Calculated properties

| formula | symmetry | system | measured | functional | remark | result |
|---|---|---|---|---|---|---|
| Tb3Mg2B4 | P-3m1, no. 164 | - | - | r²SCAN+rVV10 | - | formation enthalpy -0.43 eV per atom |
| YInS2 | P63/mmc, no. 194 | - | - | r²SCAN+rVV10 | - | net spin moment 0.00 μB/atom |
| TaNbO5(001) slab | P-1, no. 2 | - | - | r²SCAN+rVV10 | - | surface energy 1.22 J m-2 |
| CeZr6Sn16TcO48 | C2/m, no. 12 | - | - | r2SCAN meta-GGA | the magnetic order is undecided | net spin moment 0.04 μB/atom |
| HfVO3 | R-3, no. 148 | neutral vanadium monovacancy, vanadium chemical potential at its upper limit | - | r²SCAN+U | - | formation energy 1.97 eV |
| Yb4Ta6C9 | P2/m, no. 10 | - | - | r2SCAN meta-GGA | - | D_calc 12.68 g/cm^3; energy above the convex hull of competing phases 75 meV/atom; atomisation energy per atom 7.06 eV per atom; D(E_F) 0.64 per eV per atom |
| NiIrGe2 | P21, no. 4 | - | - | r²SCAN+rVV10 | - | atomic volume 13.6 Å³ per atom |
| KBaHf6N9 | P312 | - | - | r2SCAN meta-GGA | - | atomic volume 14.7 Å³ per atom |
| Li2MgBr4 | I4/mmm | - | - | r²SCAN+rVV10 | - | bulk elastic modulus 29 GPa |
| MnNi23Sn8 | Amm2 | - | - | r2SCAN meta-GGA | - | formation enthalpy -0.13 eV per atom |
| HgHfO3 | Pnma, no. 62 | - | - | GGA-PBEsol | - | D_calc 11.13 g/cm^3; energy above the convex hull of competing phases 105 meV/atom |
| half-Heusler ZrNiSn | F-43m, no. 216 | - | smallest direct gap 1.0 eV (half-Heusler, single crystal, optical reflectivity with Kramers-Kronig analysis) | r2SCAN meta-GGA | - | theoretical smallest direct gap 1.16 eV |
| TaInAl2 | I4/mmm, no. 139 | - | - | r2SCAN meta-GGA | - | modulus of rigidity (G) 86 GPa; elastic modulus (E) 213 GPa |
| K2TiO3 | Cmce, no. 64 | - | - | HSE06 hybrid DFT | - | theoretical smallest direct gap 5.74 eV |
| Tc3C2 | P63/mmc, no. 194 | ion: O, by: interstitial, directions: 1 | - | r²SCAN (on a learned potential's structures, which DFT didn't relax again where its forces were small, with any size correction from that potential's own relaxations) | - | lowest energy barrier for long-range migration of interstitial O 2.37 eV |
| NiGe2O6 | Pnma | (601) surface, no spin | - | r2SCAN meta-GGA | may be polar | surface energy 1.32 J m-2 |
| La2CoCu2(010) slab | Cmcm, no. 63 | NM calculation | - | GGA-PBEsol | - | surface energy 0.72 J m-2 |
| YScGa4 | Imm2, no. 44 | - | - | r2SCAN meta-GGA | - | bulk elastic modulus 85 GPa |
| MoPt2 | P2/m, no. 10 | - | - | r2SCAN meta-GGA | - | bulk elastic modulus 281 GPa |
| Mg5Nb4O15 | P1, no. 1 | - | - | r2SCAN meta-GGA | - | atomic volume 11.0 Å³ per atom |
| Bi2O3 | R3 | - | - | r2SCAN meta-GGA | - | energy above the convex hull of competing phases 38 meV/atom |
| CuAlI4 | I-4 | start: HSE06 | - | GW (G0W0@HSE06) | - | theoretical energy band gap 4.47 eV |
| In8SeS5Cl6 | P31m, no. 157 | - | - | r²SCAN+rVV10 | - | net spin moment 0.00 μB/atom |
| CsPt3In4 | P4/mmm, no. 123 | - | - | r2SCAN meta-GGA | - | modulus of rigidity (G) 15 GPa; elastic modulus (E) 36 GPa |